ZrWC (space group No. 156) by SevenNet-0 (machine-learned potential) => Hill-averaged shear modulus GH 67.11 GPa, Young's modulus E in the Hill approximation 184.4 GPa, C11 326.4 GPa, C12 177.2 GPa, C13 203.7 GPa, C33 392.0 GPa
CoPtNi2Si4 (space group No. 6) by SevenNet-0 (machine-learned potential) => Hill-averaged shear modulus GH 46.96 GPa, Young's modulus E in the Hill approximation 128.8 GPa
SnGe (space group No. 216) by DFT-PBE => Hill-averaged shear modulus GH 29.03 GPa, Young's modulus E in the Hill approximation 71.96 GPa, C11 74.02 GPa, C12 32.05 GPa, C44 36.08 GPa
tetragonal FeTe by rVV10 (remark: doubtful: the cells may be in different spin or electronic states, so their differences needn't come from the stated change) => Hill-averaged shear modulus GH 22.32 GPa, Young's modulus E in the Hill approximation 57.04 GPa, C11 96.16 GPa, C12 53.93 GPa, C13 26.03 GPa, C33 39.06 GPa
Hg2SSe (space group No. 156) by PET-MAD-S 1.6 (machine-learned potential) => Hill-averaged shear modulus GH 13.64 GPa, Young's modulus E in the Hill approximation 37.46 GPa, C11 68.34 GPa, C12 43.23 GPa, C13 34.88 GPa, C33 81.90 GPa
zinc-blende GaP (space group F-43m) by RPBE+D3 => Hill-averaged shear modulus GH 49.17 GPa, Young's modulus E in the Hill approximation 122.8 GPa, C11 126.1 GPa, C12 59.27 GPa, C44 63.70 GPa; vs experimental value: shear modulus 56.5 GPa, Young's modulus 140 GPa, C11 141.2 GPa (single crystal, 300 K), C12 62.53 GPa (single crystal, 300 K), C44 70.33 GPa (single crystal, 300 K)
Sc2Sb2SeTe5 (space group No. 6) by PET-MAD-S 1.6 (machine-learned potential) => Hill-averaged shear modulus GH 19.23 GPa, Young's modulus E in the Hill approximation 46.87 GPa, Poisson's ratio from the Hill-averaged bulk and shear moduli 0.218, longitudinal sound speed in the polycrystalline material 3.081 km s⁻¹, transverse elastic wave velocity in the polycrystal 1.849 km s⁻¹, Debye temperature ΘD from the average sound velocity 193.8 K
Cu4VO4 (space group No. 82) by PET-OMat-S (machine-learned potential) => Hill-averaged shear modulus GH 23.56 GPa, Young's modulus E in the Hill approximation 65.80 GPa, C11 153.9 GPa, C12 80.65 GPa, C13 101.9 GPa, C33 102.5 GPa
LiInTaP3 (space group No. 40) by PET-MAD-S 1.6 (machine-learned potential) (remark: doubtful: it relaxed to a cell whose proportions differ from the given one's by over 8%) => Hill-averaged shear modulus GH 14.88 GPa, Young's modulus E in the Hill approximation 40.27 GPa
CdAl2SnO6 (space group P-3m1) by DFT (LDA) => Hill-averaged shear modulus GH 45.94 GPa, Young's modulus E in the Hill approximation 122.9 GPa, C11 272.9 GPa, C12 128.2 GPa, C13 130.4 GPa, C33 106.1 GPa
Al2PAs (space group P-4m2), on the lattice of Ga2PAs by MACE-MPA-0 (machine-learned potential) => Hill-averaged shear modulus GH 41.16 GPa, Young's modulus E in the Hill approximation 106.7 GPa, C11 151.5 GPa, C12 40.81 GPa, C13 69.44 GPa, C33 125.3 GPa
Na2O (space group No. 225) by DFT-PBEsol => Hill-averaged shear modulus GH 32.09 GPa, Young's modulus E in the Hill approximation 78.89 GPa, C11 107.8 GPa, C12 18.91 GPa, C44 25.75 GPa
SnGeSe2 (space group No. 6) by DFT (LDA) (remark: doubtful) => Hill-averaged shear modulus GH 26.33 GPa, Young's modulus E in the Hill approximation 67.17 GPa, Poisson's ratio from the Hill-averaged bulk and shear moduli 0.276, longitudinal sound speed in the polycrystalline material 3.748 km s⁻¹, transverse elastic wave velocity in the polycrystal 2.086 km s⁻¹, Debye temperature ΘD from the average sound velocity 239.9 K
Cu3Br2I (space group I4/mmm) by GFN1-xTB (tight binding) => Hill-averaged shear modulus GH 25.30 GPa, Young's modulus E in the Hill approximation 67.68 GPa, C11 99.94 GPa, C12 55.61 GPa, C13 48.71 GPa
Cs4HgCdTe2 (space group No. 166) by PET-OMAD-S (machine-learned potential) => Hill-averaged shear modulus GH 7.97 GPa, Young's modulus E in the Hill approximation 19.96 GPa, C11 26.90 GPa, C12 8.00 GPa, C13 5.43 GPa, C33 29.57 GPa
MgHg2BeS4 (space group No. 156) by MACE-MPA-0+D3(BJ) (machine-learned potential) => Hill-averaged shear modulus GH 14.86 GPa, Young's modulus E in the Hill approximation 41.22 GPa, C11 74.07 GPa, C12 45.80 GPa, C13 50.61 GPa, C33 123.0 GPa
NbTiSe4 (space group No. 31) by MACE-MPA-0 (machine-learned potential) => Hill-averaged shear modulus GH 42.33 GPa, Young's modulus E in the Hill approximation 99.44 GPa, Poisson's ratio from the Hill-averaged bulk and shear moduli 0.174, longitudinal sound speed in the polycrystalline material 4.329 km s⁻¹, transverse elastic wave velocity in the polycrystal 2.719 km s⁻¹, Debye temperature ΘD from the average sound velocity 317.7 K
Li6MnCl8 (space group No. 225) by PET-OMat-S (machine-learned potential) => Hill-averaged shear modulus GH 17.04 GPa, Young's modulus E in the Hill approximation 42.02 GPa, C11 42.53 GPa, C12 18.08 GPa, C44 21.28 GPa, Poisson's ratio from the Hill-averaged bulk and shear moduli 0.233
hexagonal diamond Si (space group P63/mmc) by modified Tersoff (force field) => Hill-averaged shear modulus GH 68.91 GPa, Young's modulus E in the Hill approximation 168.3 GPa, energy difference ΔE relative to the diamond-type (A4) structure 0.000 meV/atom, Poisson's ratio from the Hill-averaged bulk and shear moduli 0.221, calculated Vickers hardness (empirical relation) 10.41 GPa, longitudinal sound speed in the polycrystalline material 9.098 km s⁻¹; vs experimental value: Si (Fd-3m): shear modulus 64.1 GPa, Young's modulus 160 GPa (300 K, nominal value), Poisson's ratio 0.28 (298 K), longitudinal speed of sound 8.43 km/s (approximate, anisotropic); Si (cubic, Fd-3m): Knoop hardness 1150 kgf/mm², or 11.28 GPa (298 K)
InGa2As2Bi (space group No. 156) by PET-OMat-S (machine-learned potential) => Hill-averaged shear modulus GH 17.42 GPa, Young's modulus E in the Hill approximation 45.84 GPa, C11 58.66 GPa, C12 26.87 GPa, C13 31.11 GPa, C33 85.58 GPa
CoCu3 (space group No. 65) by MEAM (force field) => Hill-averaged shear modulus GH 59.66 GPa, Young's modulus E in the Hill approximation 159.8 GPa, Poisson's ratio from the Hill-averaged bulk and shear moduli 0.340, longitudinal sound speed in the polycrystalline material 5.279 km s⁻¹, transverse elastic wave velocity in the polycrystal 2.602 km s⁻¹, Debye temperature ΘD from the average sound velocity 382.5 K
LaAgSeTe (space group P21/c) by SevenNet-0+D3(BJ) (machine-learned potential) => Hill-averaged shear modulus GH 22.63 GPa, Young's modulus E in the Hill approximation 60.48 GPa, Poisson's ratio from the Hill-averaged bulk and shear moduli 0.336, longitudinal sound speed in the polycrystalline material 3.524 km s⁻¹, transverse elastic wave velocity in the polycrystal 1.752 km s⁻¹, Debye temperature ΘD from the average sound velocity 198.8 K
Ba4HfSnZr2O12 (space group No. 123) by MACE-MPA-0 (machine-learned potential) => Hill-averaged shear modulus GH 87.11 GPa, Young's modulus E in the Hill approximation 218.3 GPa
CoAg2Cu (space group No. 10) by MACE-MPA-0 (machine-learned potential) => Hill-averaged shear modulus GH 42.39 GPa, Young's modulus E in the Hill approximation 113.3 GPa, Poisson's ratio from the Hill-averaged bulk and shear moduli 0.337, longitudinal sound speed in the polycrystalline material 4.286 km s⁻¹, transverse elastic wave velocity in the polycrystal 2.126 km s⁻¹, Debye temperature ΘD from the average sound velocity 288.3 K
LaPtSb (space group No. 187) by PET-MAD-S 1.6 (machine-learned potential) => Hill-averaged shear modulus GH 27.54 GPa, Young's modulus E in the Hill approximation 74.40 GPa, C11 149.6 GPa, C12 114.1 GPa, C13 42.40 GPa, C33 99.96 GPa
Ba3ZrPb2O9 (space group P-3m1) by DFT (r2SCAN) => Hill-averaged shear modulus GH 79.79 GPa, Young's modulus E in the Hill approximation 200.5 GPa, C11 241.1 GPa, C12 82.70 GPa, C13 87.97 GPa
fluorite TiO2 (space group No. 225) by LAK => Hill-averaged shear modulus GH 115.6 GPa, Young's modulus E in the Hill approximation 306.1 GPa, C11 685.2 GPa, C12 91.03 GPa, C44 53.88 GPa; vs experimental value: TiO2 (phase not stated): Young's modulus 283 GPa (298 K, isotropic average from single-crystal elastic constants); TiO2 (rutile, P42/mnm): shear modulus 113.6 GPa (298 K)
InS (space group No. 225), lattice fixed to that of InSe by MACE-MPA-0 (machine-learned potential) => Hill-averaged shear modulus GH 16.24 GPa, Young's modulus E in the Hill approximation 43.09 GPa, C11 62.16 GPa, C12 31.07 GPa, C44 16.72 GPa
rock-salt LiBr (space group No. 225) by DFT-PBE => Hill-averaged shear modulus GH 18.40 GPa, Young's modulus E in the Hill approximation 44.78 GPa, Poisson's ratio from the Hill-averaged bulk and shear moduli 0.217, longitudinal sound speed in the polycrystalline material 3.866 km s⁻¹, transverse elastic wave velocity in the polycrystal 2.325 km s⁻¹; vs experimental value: shear modulus 15.06 GPa (rock salt, 295 K, Hill average of single-crystal elastic constants, ultrasonic pulse), Young's modulus 37.67 GPa (NaCl structure, polycrystal, 298 K, Voigt-Reuss-Hill average of single-crystal constants, from single-crystal elastic constants), Poisson's ratio 0.267 (single crystal, 300 K), longitudinal speed of sound 3.621 km/s (isotropic speed), transverse speed of sound 2.059 km/s (rock salt, 300 K, Hill average of single-crystal elastic constants, ultrasonic pulse)
Sb2S3 (space group R-3m) by PET-OMat-S+D3(BJ) (machine-learned potential) => Hill-averaged shear modulus GH 19.92 GPa, Young's modulus E in the Hill approximation 50.99 GPa, C11 81.45 GPa, C12 29.43 GPa, C13 24.61 GPa, C33 44.23 GPa
Ga4SbAs2P (space group No. 111) by GFN1-xTB (tight binding) => Hill-averaged shear modulus GH 28.47 GPa, Young's modulus E in the Hill approximation 73.66 GPa, C11 86.27 GPa, C12 45.67 GPa, C13 46.26 GPa, C33 86.75 GPa
GaB2N2P (space group P3m1) by MACE-MPA-0 (machine-learned potential) => Hill-averaged shear modulus GH 78.60 GPa, Young's modulus E in the Hill approximation 206.3 GPa, C11 272.8 GPa, C12 170.9 GPa, C13 99.74 GPa, C33 360.5 GPa